Computed values

HSE06 hybrid DFT gives Co2TaSi2 in Fmmm a density of states within about 0.4 eV of the Fermi energy of 0.298 states/eV per atom and a maximum zone-centre vibrational frequency of the computational cell of 577.1 cm⁻¹.

r2SCAN+D3(BJ) predicts that AlPTeSe3 in P1 has an E_form of -0.37 eV/atom.

r2SCAN meta-GGA predicts that α-tungsten diphosphide (-1.5% equibiaxial strain in (100)) (remark: without LO-TO splitting) has a top zone-centre optical mode of 486 cm⁻¹. In the lab, unstrained WP2 (C2/m) shows a highest zone-centre phonon of 508 cm⁻¹ (single crystal, Raman scattering).

DFT (PBEsol) gives HfSn2PtS8 in C2/m (-3% equibiaxial strain in (100)) a computed bandgap energy of 0.52 eV.